Calculated properties

According to r2SCAN meta-GGA, F₆InSb in C2/m, no. 12 (-3% uniaxial strain along [100]) (remark: doubtful) has a hole mass (harmonic mean over directions) of 1.321 m_e. At the DSH level, MgNOY in Pca2₁, no. 29 shows a theoretical smallest direct gap of 2.299 eV. According to DFT-LDA, Mo₄ReS₆Te₄ in R3m, no. 160 (at 2 GPa) has a density of states within about 0.4 eV of the Fermi level of 0.279 states/eV per atom. At the SevenNet-0 (machine-learned potential) level, BaMnO₆Os in P312, no. 149 shows a lowest optical phonon at the zone centre (negative if imaginary) of 80.97 cm⁻¹. At the MACE-MPA-0 (machine-learned potential) level, CrV₈ in I4/mmm, no. 139 (remark: without LO-TO splitting) shows a highest zone-center phonon frequency of 268 cm⁻¹. According to PET-MAD-S 1.6 (machine-learned potential), Bi₂S₄Sr in Cmcm, no. 63 has a volume of 26 Å³ per atom. According to HSE06 hybrid DFT, Br₆SnTi in Fm-3m, no. 225 has a theoretical smallest direct gap of 2.216 eV and a median energy of the optical transitions of 3.682 eV. According to TM, HgMgS₄Zn₂ in I-4, no. 82 has a hole mass (harmonic mean over directions) of 0.406 m_e. At the r2SCAN meta-GGA level, paramontroseite O₂V (+1% uniaxial strain along [001]) shows a lattice constant a of 9.237 Å, a lattice constant b of 2.832 Å, a lattice constant c of 4.855 Å, a density of 4.337 g/cm³, a mean distance to the nearest neighbour of 1.846 Å and a shortest distance from O to its first shell of neighbours of 1.836 Å. In the lab, O2V (Pnma) shows a = 9.446 Å (quoted from Muller and Joubert, on the paper's own axes). In the lab, unstrained O2V (paramontroseite, orthorhombic, Pnma) shows a density of 4 g/cm³. At the PET-OMat-S (machine-learned potential) level, MoTa₂Ti in Fm-3m, no. 225 shows an elastic Debye temperature of 231.1 K. At the r2SCAN meta-GGA level, HfNiSi₂ in Pmn2₁, no. 31 (on the lattice of NiPtSi2) shows a mean distance to the nearest neighbour of 2.298 Å and a mean distance from the Hf site to its 10 nearest neighbours of 2.796 Å. According to rVV10, Sn3Te4 in R-3m has a volume of 34 Å³ per atom. According to GGA-PBEsol, As₄CdGa₂Ge in I-42m, no. 121 (on the lattice of CdGa2SnAs4) has an elastic constant C44 of 41.82 GPa, a Poisson's ratio (Hill average) of 0.229, a longitudinal speed of sound in a polycrystal of 4.298 km/s, a transverse speed of sound in a polycrystal of 2.549 km/s and an elastic Debye temperature of 286.0 K. According to GGA-PBEsol, MnFe8Ni3 in Pmmm has a volume of 11 Å³ per atom. According to r2SCAN meta-GGA, Nb₃Ta₈ in C2/m, no. 12 (at 4.5 GPa) has a volume of 18 Å³ per atom. According to r2SCAN meta-GGA, Cd₆MgSe₅Te₂ in R3m, no. 160 has a theoretical smallest direct gap of 0.512 eV.